Simulation summary

Crystal	Symmetry	System	Theory	Remark	Result	expt.
Nb₂CN	No. 6	-2% (100) biaxial strain	r2SCAN	-	length of lattice vector a 6.391 Å; lattice parameter b 3.084 Å; length of lattice vector c 8.755 Å; crystal density 8.153 g/cm³; average nearest-neighbor distance 2.166 Å; maximum distance from Nb to its first-shell neighbors 2.303 Å	-
InAl₂Sb₃	No. 156	-	PBEsol	-	length of lattice vector a 4.443 Å; length of lattice vector c 10.88 Å; crystal density 4.766 g/cm³; average nearest-neighbor distance 2.691 Å	-
rock-salt lead(II) selenide	-	NaCl-type starting structure	rev-vdW-DF2	-	length of lattice vector a 6.168 Å; crystal density 8.099 g/cm³; average nearest-neighbor distance 3.084 Å; shortest interatomic distance involving Pb 3.084 Å	a = 6.14 Å (rock salt, 298 K), density = 8.1 g/cm³ (clausthalite, 288 K)
ZrTi₃NbN₅	No. 107	-1.2% (001) biaxial strain	r2SCAN	-	length of lattice vector a 3.049 Å; length of lattice vector c 21.93 Å; crystal density 6.480 g/cm³; average nearest-neighbor distance 2.121 Å; d_min(Zr–first shell) 2.156 Å; maximum distance from Zr to its first-shell neighbors 2.247 Å	-
η2-AlCu	C2/m	+3% biaxial strain in the (001) plane	r2SCAN	-	length of lattice vector a 12.32 Å; lattice parameter b 4.188 Å; length of lattice vector c 6.858 Å; crystal density 5.274 g/cm³; average nearest-neighbor distance 2.462 Å; d_min(Al–first shell) 2.411 Å	unstrained AlCu (η, C2/m): density = 5.31 g/cm³
Mg3CdO4	Pm-3m	at 3 GPa	PBEsol	-	length of lattice vector a 4.368 Å; crystal density 4.967 g/cm³; average nearest-neighbor distance 2.184 Å; d_min(Mg–first shell) 2.184 Å; maximum distance from Mg to its first-shell neighbors 2.184 Å; volume strain εV -1.845 %	-
HfZrTiN₃	No. 44	-	PBEsol	-	length of lattice vector a 3.134 Å; lattice parameter b 4.439 Å; length of lattice vector c 9.403 Å; crystal density 9.129 g/cm³; average nearest-neighbor distance 2.187 Å	-
AgCuO₄	No. 74	-2% [010] uniaxial strain	PBE	-	length of lattice vector a 5.564 Å; lattice parameter b 6.042 Å; length of lattice vector c 9.483 Å; crystal density 4.905 g/cm³; average nearest-neighbor distance 1.949 Å; d_min(O–first shell) 1.885 Å	-
TaMoC2	P4/mmm	-	r2SCAN	-	length of lattice vector a 3.123 Å; length of lattice vector c 4.423 Å; crystal density 11.58 g/cm³; average nearest-neighbor distance 2.208 Å	-
Mn₄BiB₃O₁₀	No. 8	-	PBE+U	-	length of lattice vector a 7.923 Å; lattice parameter b 15.78 Å; length of lattice vector c 3.405 Å; lattice angle β of the conventional cell 100.2 degrees	-
rock-salt niobium monocarbide	-	-4.5% (111) biaxial strain	PBEsol	-	length of lattice vector a 4.370 Å; crystal density 8.389 g/cm³; average nearest-neighbor distance 2.185 Å; d_min(C–first shell) 2.185 Å; maximum distance from C to its first-shell neighbors 2.185 Å; strain component in the direction normal to (111) 3.487 %	unstrained NbC (Fm-3m): density = 7.78 g/cm³ (theoretical density); unstrained NbC (face centered cubic, Fm-3m): a = 4.47 Å
TaNb₂MoCo₈	No. 160	+2% (0001) biaxial strain	PBEsol	-	length of lattice vector a 4.770 Å; length of lattice vector c 22.61 Å; crystal density 10.45 g/cm³; average nearest-neighbor distance 2.442 Å; d_min(Nb–first shell) 2.639 Å; maximum distance from Nb to its first-shell neighbors 2.978 Å	-
LuRu₃B₂	No. 191	-1.5% (0001) biaxial strain	r2SCAN	-	length of lattice vector a 5.364 Å; length of lattice vector c 3.041 Å; crystal density 10.95 g/cm³; average nearest-neighbor distance 2.315 Å; d_min(Lu–first shell) 3.041 Å; maximum distance from Lu to its first-shell neighbors 3.097 Å	unstrained LuRu3B2 (P6/mmm): a = 5.439, c = 3.016 Å (diffraction)
Zn₆S₂Se₃Te	No. 8	-2.4% [010] uniaxial strain	PBEsol	-	length of lattice vector a 13.19 Å; lattice parameter b 3.882 Å; length of lattice vector c 11.36 Å; crystal density 5.185 g/cm³; average nearest-neighbor distance 2.383 Å; d_min(S–first shell) 2.318 Å	-
ordered Hf₀.₂₅Ti₀.₇₅Si	No. 6	Pm-ordered, unlike-pair fraction 40%	PBEsol	-	length of lattice vector a 6.566 Å; lattice parameter b 3.654 Å; length of lattice vector c 10.06 Å; crystal density 5.976 g/cm³; average nearest-neighbor distance 2.491 Å	-
Li₄CaN₂	No. 141	-1.2% (001) biaxial strain	PBEsol	-	length of lattice vector a 3.694 Å; length of lattice vector c 25.46 Å; crystal density 1.833 g/cm³; average nearest-neighbor distance 2.007 Å; d_min(Li–first shell) 1.848 Å; maximum distance from Li to its first-shell neighbors 2.157 Å	-
ilmenite-type magnesium metasilicate	-	P = 2.5 GPa	r2SCAN	-	length of lattice vector a 4.715 Å; length of lattice vector c 13.47 Å; crystal density 3.857 g/cm³; average nearest-neighbor distance 1.804 Å	MgSiO3 (akimotoite, R-3) at ambient pressure: density = 3.8 g/cm³; MgSiO3 (ilmenite, R-3) at ambient pressure: a = 4.722, c = 13.56 Å (hexagonal setting, powder X-ray diffraction)
B2 TiCo	No. 221	-1.5% [111] uniaxial strain	PBE	doubtful	length of lattice vector a 2.966 Å; crystal density 6.797 g/cm³; average nearest-neighbor distance 2.534 Å; d_min(Ti–first shell) 2.534 Å; maximum distance from Ti to its first-shell neighbors 2.580 Å; mean strain normal to the load axis 0.517 %	unstrained TiCo (B2, Pm-3m): a = 2.993 Å
SrSnZr₂O₆	No. 123	P = 4 GPa	PBEsol	-	length of lattice vector a 4.099 Å; length of lattice vector c 8.206 Å; crystal density 5.837 g/cm³; average nearest-neighbor distance 2.217 Å; Sr-site bond length averaged over the 12 nearest neighbours 2.877 Å	-
Hg₆Si₂O₇	-	isolated sheet, uniaxial ε = +1.2% along the shortest lattice translation	PBE	-	length of lattice vector a 5.814 Å; lattice parameter b 9.719 Å; average nearest-neighbor distance 1.836 Å; separation of the outermost nuclei along the surface normal 4.404 Å; d_min(Hg–first shell) 2.110 Å; maximum distance from Hg to its first-shell neighbors 2.134 Å	-
In₈SeSTe₆	No. 35	-	PBE	-	length of lattice vector a 7.133 Å; lattice parameter b 12.08 Å; length of lattice vector c 12.10 Å; crystal density 5.717 g/cm³; average nearest-neighbor distance 2.931 Å; d_min(In–first shell) 2.521 Å	-
Sr3V2O8	R-3m	-	PBEsol	-	length of lattice vector a 5.575 Å; length of lattice vector c 20.00 Å; crystal density 4.561 g/cm³; average nearest-neighbor distance 1.878 Å	a = 5.619, c = 20.105 Å (powder, 295 K, combined X-ray and neutron Rietveld refinement)
PdCoSe₂	No. 166	-2.4% (0001) biaxial strain	PBE	-	length of lattice vector a 3.308 Å; length of lattice vector c 22.73 Å; crystal density 7.476 g/cm³; average nearest-neighbor distance 2.367 Å; d_min(Pd–first shell) 2.421 Å; maximum distance from Pd to its first-shell neighbors 2.421 Å	-
kyawthuite (bismuth antimonate)	No. 15	+1% (001) biaxial strain	PBEsol	-	length of lattice vector a 12.12 Å; lattice parameter b 4.986 Å; length of lattice vector c 5.449 Å; crystal density 8.293 g/cm³; average nearest-neighbor distance 2.025 Å; d_min(Bi–first shell) 2.176 Å	BiSbO4 (C2/c): b = 4.889 Å (powder XRD, on the paper's own axes)